DFT results

Experiment gives HgGa2Se4 (I-4) a smallest direct gap of 1.95 eV (thiogallate, 300 K, optical). defect chalcopyrite HgGa2Se4 (I-4, #82) (geometry optimized at the r²SCAN+rVV10 level) was studied in HISS, where its calculated E_g (direct) equals 2.25 eV.

Within r2SCANh, NaLuS2 (R-3m) is found to have a calculated E_g (direct) of 4.33 eV.

B6P (R-3m, #166) (r²SCAN-relaxed geometry) was studied in mTASK, where its calculated E_g (direct) equals 3.18 eV.

Experimentally, Na2SrGeS4 (R3c) has a band gap of 3.8 eV (powder, optical absorption edge). Within DFT-PBE, Na2SrGeS4 (R3c, #161) is found to have a calculated E_g (direct) of 2.56 eV.

Within mBJ, Cd4P2I3 (Pbca, #61) (geometry optimized at the r²SCAN+rVV10 level) is found to have a calculated E_g (direct) of 2.30 eV.

Experiment gives MgNb2O6 (Pbcn) an optical gap of 4.2 eV (single crystal, 15 K, optical absorption edge). MgNb2O6 (Pbcn, #60) was studied in HSE06+D3, where its calculated E_g (direct) equals 5.32 eV.

Cs2ZnGe3S8 (P21/c, #14) (geometry optimized at the r²SCAN+rVV10 level) was studied in G0W0@r2SCAN, plus r2SCAN's shift by spin-orbit coupling (remark: it relaxed far from the starting structure), where its calculated E_g (direct) equals 4.01 eV.

When Ba5Nb4O15 (P-3m1) is measured, the smallest direct gap is 3.9 eV (powder, diffuse reflectance). Within LC-ωPBE, Ba5Nb4O15 (P-3m1) (on the r2SCAN structure) is found to have a calculated E_g (direct) of 9.53 eV.

NaInSe2 (R-3m, #166) (r²SCAN-relaxed geometry) was studied in r2SCANh, where its calculated E_g (direct) equals 2.26 eV.

As measured, In2Te3 (F-43m) has a smallest direct gap of 1.14 eV (298 K). Within HSE06 with spin-orbit coupling, In2Te3 (Imm2) (on the r2SCAN+rVV10 structure) is found to have a calculated E_g (direct) of 0.85 eV.

In the lab, MnBr2 (P-3m1) shows a band gap of 5.1 eV (film, 2 layers, 1.7 K, scanning tunnelling spectroscopy). Within r2SCAN+D4, MnBr2 (P-3m1) is found to have a calculated E_g (direct) of 3.11 eV.

Measurements on CsDyCdSe3 (Cmcm) find a band gap of 2.51 eV (single crystal, (001) face). CsDyCdSe3 (Cmcm, #63) (geometry optimized at the r²SCAN+rVV10 level) was studied in an optimally tuned hybrid (remark: 4f levels left out), where its calculated E_g (direct) equals 3.87 eV.